Boltzmann equation in the hybrid HSE06 gives Al3GaAs4 [P-43m] (temperature: 300) a mean phonon thermal conductivity at 300 K from Boltzmann transport with the HSE06 hybrid functional of 49.11 W/mK, a lattice contribution to the thermal conductivity at 300 K, minimized over direction (Boltzmann equation, HSE06 hybrid functional) of 49.11 W/mK, a lattice thermal conductivity anisotropy ratio κ_max/κ_min at 300 K (BTE, HSE06) of 1.00, an average phonon linewidth-to-frequency ratio at 300 K from the Boltzmann transport equation with HSE06 of 0.29 % and an off-diagonal share of the lattice thermal conductivity at 300 K in an HSE06 BTE calculation of 0.55 %.
r2SCAN gives Ca2BN2Cl [R-3m] a theoretical band-gap energy of 3.53 eV. Experiment gives Ca2BN2Cl (Pnma) a band gap of 3.99 eV (powder, diffuse reflectance).
r2SCAN predicts that the (02-21) surface of Sc2TeSe [R3m] has a surface formation energy of 0.79 J m⁻².
r2SCAN+U gives a (0001)-oriented Mn2NiHgO6 surface [R3] a surface formation energy of 0.64 J m⁻².
r2SCAN+rVV10 gives Au2AgK2 [Cmce] a heat of formation of -0.20 eV per atom.
BSE on r2SCAN gives OF [C2/c] a linear dichroism in F K-edge XAS of 6.36 Mb and a BSE core-exciton binding energy of the first F K-edge peak of 6.0 eV.
r2SCAN+rVV10 gives a (131)-oriented Hf3YS6 surface [C2/m] a surface formation energy of 0.72 J m⁻².
r2SCAN+U, with HSE06's ε∞ predicts that MoPO4 [Cmcm] has a static dielectric constant ε_0 of 6.9.
HSE06 predicts that BeH2 [I-42d] (temperature: 300) has a lattice thermal conductivity (LTC) along the highest-LTC direction, HSE06-BTE, 300 K of 18.27 W/mK, an orientation-averaged phonon thermal conductivity at 300 K excluding phonon-isotope scattering (BTE with the HSE06 hybrid functional) of 17.18 W/mK, a Γ_4ph/Γ_total of heat-carrying modes (300 K, BTE, HSE06) of 38.6 %, a phonon mean free path at 50% cumulative lattice thermal conductivity at 300 K (BTE, HSE06) of 13.7 nm, a phonon thermal conductivity along a at 300 K from the BTE with HSE06 force constants of 18.27 W/mK and a BTE-calculated LTC along the b axis at 300 K using HSE06 of 18.27 W/mK.
r2SCAN+rVV10 predicts that paraguanajuatite (Bi2Se3) has a magnetic moment per atom of 0.00 μB per atom.
r2SCAN predicts that Sc11Rh4Al9 [Cmmm] has a theoretical band-gap energy of 0.00 eV.
r2SCAN predicts that a (112)-oriented Au5CuZr3 surface [I4mm] has a surface formation energy of 1.41 J m⁻².
r2SCAN+rVV10 predicts that AcKS2 [Fd-3m] has a theoretical density of 4.49 g/cc, a decomposition energy ΔE_d (compound minus competing phases) of -75 meV atom⁻¹ and a cohesive energy (E_coh) of 4.92 eV per atom.
HSE06 gives WHf4O11 [C2] (temperature: 300) a lattice thermal conductivity (LTC) along the highest-LTC direction, HSE06-BTE, 300 K of 9.83 W/mK, an orientation-averaged phonon thermal conductivity at 300 K excluding phonon-isotope scattering (BTE with the HSE06 hybrid functional) of 6.43 W/mK, a Γ_4ph/Γ_total of heat-carrying modes (300 K, BTE, HSE06) of 7.3 %, a phonon mean free path at 50% cumulative lattice thermal conductivity at 300 K (BTE, HSE06) of 36.3 nm, a phonon thermal conductivity along a at 300 K from the BTE with HSE06 force constants of 4.34 W/mK and a BTE-calculated LTC along the b axis at 300 K using HSE06 of 9.83 W/mK.
r2SCAN predicts that NiTc3Sc4 [Im-3m] has a modulus of rigidity of 37 GPa and a Young's modulus of 103 GPa.
HSE06 predicts that cubic ZnS (temperature: 300) has a lattice part of the thermal conductivity parallel to c at 300 K (Boltzmann transport theory, HSE06 hybrid DFT) of 35.37 W/mK. Measurements on it find a thermal conductivity of 0.27 W/(cm K) (cubic, 300 K).
Boltzmann equation in r2SCAN gives Cs2CdSnTe4 [C2/c] (temperature: 300) a mode-averaged phonon linewidth normalized by frequency at 300 K with the r2SCAN meta-GGA of 13.6 %.
r2SCAN+rVV10 predicts that AlBa2SbTe5 [Pnma] has a cell volume per atom of 36.2 Å3/atom.
Boltzmann equation in r2SCAN gives ZrSc2O5 [Cmcm] (temperature: 300) a r2SCAN direction-averaged lattice thermal conductivity κ_L at 300 K of 12.8 W/mK, a smallest principal value of the lattice thermal conductivity tensor at 300 K from the Boltzmann transport equation with r²SCAN of 10.27 W/mK, a lattice thermal conductivity anisotropy ratio κ_max/κ_min at 300 K (BTE, r2SCAN) of 1.41, a mean phonon Γ/ω at 300 K (r2SCAN BTE) of 1.60 % and a r2SCAN BTE coherent share of κ_lat at 300 K of 3.68 %.
HSE06 predicts that Al2Mg3Sb4 [P-3m1] has a theoretical band-gap energy of 0.00 eV.
strained cells' levels (r2SCAN, without spin-orbit coupling) gives Cd4Sb4AsP3 [C2] (temperature: 600, bands: hse06, carriers: electrons, doping: 19) an electron DP constant of 1.0 eV.
r2SCAN predicts that GaLaC3 [P6/mmm] has an incompressibility of 132 GPa.
HSE06 predicts that Ga3Mo4Se11 [P321] has a cell volume per atom of 25.2 Å3/atom.
r2SCAN+rVV10 gives SbNOF6 [P1] a cell volume per atom of 13.0 Å3/atom.
r2SCAN gives Al2Se3 [R-3c] a heat of formation of -0.92 eV per atom. Experimentally, Al2Se3 (phase not stated) has a formation enthalpy of -135 kcal/mol (298 K).
r2SCAN+rVV10 gives a (201)-oriented Be4CdTe5 surface [P-4m2] (remark: perhaps lowered by a distortion) a surface formation energy of 0.54 J m⁻².
r2SCAN predicts that GaN [P42/mnm] has a heat of formation of -0.58 eV per atom. Measurements on GaN (P63mc) find a formation enthalpy of -160 kJ/mol (298 K, thermochemical tables).
the Boltzmann equation for a metal (on r2SCAN's electron-phonon coupling, with PBEsol's spin-orbit correction) gives Zr2Sn [I4/mcm] (spin-orbit: if heavy) a ρ_ph(300 K) from r2SCAN with any SOC correction of 30.14 micro-ohm cm, an intrinsic (phonon-limited) resistivity along the easy transport direction at 300 K of 19.36 micro-ohm cm, a ratio of the resistivity along the least conductive direction to that along the most conductive of 2.16, a conduction-electron mean free path at 300 K calculated with r2SCAN plus any correction for spin-orbit interaction of 8.3 nm, a r2SCAN Drude scattering time τ of electrons at 300 K, including any SOC correction of 14.8 fs and an electrical resistivity of a square nanowire 8 nm wide at 300 K (r2SCAN, with any SOC correction) of 27.9 micro-ohm cm.
r2SCAN gives Ni6MgAs4 [P-6m2] a cell volume per atom of 13.3 Å3/atom.
PBEsol+U+V (U and V by linear response) gives mullite-type Mn2GdO5 (element: Mn) a maximum local magnetic moment (PBEsol+U+V) of 6.82 μB.
r2SCAN gives Sc4Si7 [Fmm2] an E_p,mid/E_p,max of the three principal plasma energies of 0.98, a flat-surface solar absorptance of 39 %, a visible light transmittance of a film 10 nm thick of 18 %, a localised surface plasmon Q factor (−ε_1/ε_2) for 633 nm light of 0.04, a R(633 nm) of 60 % and a reflectance difference between polarizations at 633 nm of 4 points.
r2SCAN gives MoV [Fd-3m] (spin-orbit: if heavy) a logarithmic average phonon frequency ω_log of 19.5 meV, a London magnetic penetration depth of the defect-free crystal (r2SCAN plus any SOC correction) of 32 nm, a clean-limit coherence length (r2SCAN, with any SOC correction) of 2573 nm and a product λ⟨ω²⟩ of EPC constant and mean square phonon frequency in r2SCAN, with any SOC correction of 250 meV².